DFT results

Ti₂PtNiGe₂ (R3m)
functional: MACE-MPA-0 (machine-learned potential)
remark: without LO-TO splitting
ω_max(Γ): 252 cm⁻¹

ordered In₀.₂₅Ga₀.₅Al₀.₂₅As (R3m)
functional: PET-OMAD-S (machine-learned potential)
mean atomic volume: 24.1 Å3/atom

alpha-MgH₂ (P4₂/mnm)
functional: DFT (PBEsol)
mean atomic volume: 10.0 Å3/atom
experiment: volume 10.27 Å³/atom (diffraction)

PtZnAl₄ (I422), (100)-oriented surface, 6.1 Å film
functional: DFT-LDA
surface energy: 1.26 J m-2

ordered GaSe₀.₅S₀.₅, substitutional arsenic on the selenium site (AsSe) in a sheet, 1 in 8
functional: HSE06 hybrid DFT
calculated maximum gap around the Fermi energy: 1.675 eV
calculated ε(lowest unoccupied) − ε(highest occupied): 0.851 eV
net μ_spin per cell: 1 Bohr magnetons
largest on-site spin moment: 0.271 Bohr magnetons

antifluorite K2PtCl6 (Fm-3m), (111) surface, 17.3 Å film
functional: DFT (PBE)
surface energy: 0.06 J m-2

MgSn2PbO4 (I4mm)
functional: r2SCAN+D3(BJ)
remark: doubtful: it includes the strain energy of another functional's geometry
mixing enthalpy with respect to I4mm Sn₃PbO₄ and I4mm Mg₃PbO₄: -1.641 meV/atom

ScGe2SbSe5 (P3m1)
functional: HSE06 hybrid DFT
calculated VBM–CBM gap: 0.95 eV